Fe₂RuCa₃O₉ [P4/mmm, No. 123], keeping the Sr₃RuFe₂O₉ lattice | vdW-DF-cx | net moment 0.49 μB per atom
Sn₄Ag₃Co₅Zr₄ [P-43m, No. 215] | r2SCAN (remark: doubtful) | net moment 0.29 μB per atom
Co₆RhRu [Pmm2, No. 25], -1% equibiaxial strain in (001) | r2SCAN | net moment 1.42 μB per atom
Sn₃NiMn₂ [Cmmm, No. 65] | PBEsol+SOC | net moment 0.86 μB per atom
MnPt4Ni4 [I4/mmm] | HSE06 | net moment 1.00 μB per atom
FeB [Pnma], spins up-down-up-down | PBEsol+SOC | net moment 0.00 μB per atom [experiment: FeB (Pnma): net moment = 0.55 μB/atom (from magnetic isotherms, on a polycrystal)]
Nb₂Co₂Mn₂O₉ [P1, No. 1] | PBE+U | net moment 0.00 μB per atom
Cr2Au3Cu [P4/mmm] | PBEsol (remark: not the ground state) | net moment 1.23 μB per atom